First-principles data

Measurements on Ba2MgReO6 (Fm-3m) find a saturation moment per atom of 0.0307 μB (2 K, magnetometry at 7 T along the easy [110] axis). At the DFT-r2SCAN level, cubic double perovskite Ba2MgReO6 shows a largest site-resolved magnetic moment of 0.47 μ_B, a μ_0M_s of 0.09 T and an absolute value of the spin polarization at EF of 100 %.

According to r2SCAN+U, Rb2LiFeO4 in No. 36 has a mean atomic volume of 16.4 A^3/atom.

At the DFT-r2SCAN level, Cs2GeSi in C2/c shows a mean atomic volume of 40.3 A^3/atom.

Experiment gives Mn2CoSb (F-43m) a saturation moment per atom of 0.98 μB (polycrystal, 5 K, SQUID). According to DFT-r2SCAN, Mn2CoSb in Cmcm (remark: the magnetic order is undecided) has a largest site-resolved magnetic moment of 3.74 μ_B, a μ_0M_s of 1.79 T, an absolute value of the spin polarization at EF of 49 % and an energy gain of the FM state over the most stable alternative spin configuration of 1 meV per magnetic atom.